HSE predicts that GaO (gallium monoxide) (space group Pnnm) has a calculated VBM–CBM gap of 2.61 eV. HSE gives O3SnTi (space group P21/c) a calculated VBM–CBM gap of 2.56 eV. Experiment gives O3SnTi (R-3) a band gap of 1.82 eV (powder, diffuse reflectance). HSE predicts that Br2F2Sn (space group I4/mmm) has a calculated VBM–CBM gap of 2.59 eV. HSE predicts that AsMo3O16Rb8 (space group P-1) has a calculated VBM–CBM gap of 2.20 eV.